Computed values

stannite ZnCu2GeSe4 / revTPSS / E_form: -0.3 eV/atom
phenacite (Be2SiO4) / HSE / orientation-averaged shear modulus G: 104 GPa / effective isotropic Young modulus Y: 265 GPa / polycrystalline Poisson's ratio ν: 0.269 / elastic stiffness constant C11: 335 GPa / elastic stiffness constant C12: 140 GPa / elastic stiffness constant C13: 91.7 GPa [measured: shear modulus = 98.9 GPa (isotropic average of measured elastic constants), C11 = 341.9 GPa, C12 = 148 GPa, C13 = 136 GPa (phenacite, single crystal, 298 K)]
beta-CdP2 / r²SCAN (remark: of the electrons alone, at long wavelengths) / refr. index: 2.98 / optical anisotropy Δn: 0.0968 [measured: refractive index = 3.422 (single crystal, at 632.8 nm, in the basal plane, 293 K)]
half-Heusler NiTiSb, r2SCAN-optimized structure / HISS / calculated energy gap: 0.0 eV